Calculated properties

formula	symmetry	system	measured	functional	remark	result
Nb4BPTe2	P-3m1	-1.5% biaxial strain in the (0001) plane	-	DFT (PBE)	-	volume 17.9 Å3/atom
HfZrN2	P4/mmm	-	-	DFT (PBEsol)	-	density of states N(E) averaged over approximately E$_F$ ± 0.2 eV 0.306 states/eV per atom; average electron speed at the Fermi level 10.19 10⁵ m/s; G$_{Hill}$ 165.9 GPa; aggregate Young's modulus Y (VRH) 415.9 GPa; elastic constant C$_{11}$ 494.4 GPa; elastic constant C$_{12}$ 241.7 GPa
ordered Cd$_{0.5}$Zn$_{0.5}$S	R3m, #160	uniaxial strain ε = -0.8% along [0001]	-	DFT (PBEsol)	-	hole effective mass m$_h$* harmonically averaged over directions 0.328 m₀; E$_{strained}$ − E$_{unstrained}$ 0.469 meV/atom; longitudinal stress in uniaxial tension (+) or compression (−) -0.716 GPa
ordered Ta$_2$Mo$_{0.5}$W$_{0.5}$Co	P4/mmm, #123	under biaxial strain of +1.5% in the (110) plane	-	DFT (PBE)	-	out-of-plane strain normal to (110) -1.277 %
intermetallic CuAl	P-6m2, #187	-	CuAl (C2/m): volume 14.03 Å³/atom (diffraction)	DFT (PBE)	-	volume 13.7 Å3/atom
LuGa$_3$O$_6$ (lutetium gallium oxide)	Cm, #8	under biaxial strain of +2.4% in the (010) plane	-	PBE+D3(BJ)	doubtful	hole effective mass m$_h$* harmonically averaged over directions 0.969 m₀
Cd$_4$AsPCl$_2$	P1, #1	-	-	DFT (PBEsol)	-	crystal density 4.662 g/cm3; average distance from each atom to its closest neighbor 2.513 Å; lattice parameter a 8.099 Å; lattice constant b 8.261 Å; c 8.396 Å
B2 MnV	-	-	-	MACE-MPA-0 (machine-learned potential)	without LO-TO splitting	highest optical phonon frequency at Γ 233 cm-1
Pb$_2$HfSnO$_6$ (lead hafnium tin oxide)	P4/mmm, #123	-	-	DFT (PBE)	-	E$_f$ -1.99 eV atom⁻¹
cubic SrTiO$_3$	Pm-3m, #221	uniaxial strain ε = -1.5% along [001]	-	LAK	-	E$_{strained}$ − E$_{unstrained}$ 2.951 meV/atom; longitudinal stress in uniaxial tension (+) or compression (−) -4.686 GPa
ordered In$_{0.75}$Ga$_{0.25}$P$_{0.25}$As$_{0.75}$	R3m, #160	uniaxial strain ε = -1.5% along [11-20]	-	DFT (PBEsol)	-	c 41.36 Å; crystal density 5.356 g/cm3; average distance from each atom to its closest neighbor 2.539 Å; shortest As nearest-neighbour distance 2.452 Å; d$_{max}$ from As to its first coordination shell 2.621 Å; average strain perpendicular to the loading direction 0.434 %
ordered In$_{0.25}$Al$_{0.5}$Ga$_{0.25}$P$_{0.75}$Sb$_{0.25}$	P1, #1	-	-	SevenNet-l3i5 (machine-learned potential)	-	volume 24.4 Å3/atom
GeTiO$_3$	Amm2, #38	-	-	DFT (PBE)	-	E$_f$ -2.17 eV atom⁻¹
Co6VO8	R-3m	-	-	r2SCAN meta-GGA	-	highest spin magnetic moment among all atomic sites 2.620 μ_B
intermetallic In$_2$Cu$_3$Sn$_2$	C2/m, #12	-	-	DFT (PBE)	-	lattice parameter a 5.679 Å; lattice constant b 3.427 Å; c 14.64 Å; crystal density 7.729 g/cm3; average distance from each atom to its closest neighbor 2.747 Å; interaxial angle β in the conventional cell 97.24 degrees
ordered BiSbSe$_{1.5}$S$_{0.5}$Te	Cm, #8	-	-	LDA (VWN)	doubtful: it includes the strain energy of another functional's geometry	configurational energy (Pm ordering taken as zero) -1.364 meV/atom
WReO$_6$ (tungsten rhenium oxide)	P4/mbm, #127	-	-	DFT (PBEsol)	-	E$_f$ -1.92 eV atom⁻¹
intermetallic TaNiAl$_2$	I4/mmm, #139	-	-	DFT (PBE)	-	volume 14.8 Å3/atom
hexagonal WN	P-6m2, #187	under biaxial strain of +2% in the (0001) plane	unstrained WN (P-6m2): volume 10.23 Å³/atom (diffraction)	DFT (PBE)	-	volume 10.6 Å3/atom
WSnHfSe6	P3m1	-	-	LAK	doubtful: it includes the strain energy of another functional's geometry	E$_f$ -0.59 eV atom⁻¹
intermetallic Ni$_3$Pt	Fm-3m, #225	-	-	DFT (PBE)	-	volume 12.3 Å3/atom
MgLu$_2$O$_4$ (magnesium lutetium oxide)	I4/mmm, #139	-	-	r2SCAN+rVV10	-	conduction-band effective mass 0.50 m₀
NiAs-type CrSb	-	at a pressure of 5 GPa	-	DFT-LDA	-	magnetization M 1.09 μB/atom
ordered Sn$_{0.125}$Ge$_{0.875}$	R3, #146	under biaxial strain of +1.2% in the (0001) plane	-	PET-MAD-S 1.6 (machine-learned potential)	-	E$_{strained}$ − E$_{unstrained}$ 1.648 meV/atom; mean in-plane stress σ$_∥$ (positive = tensile) 0.989 GPa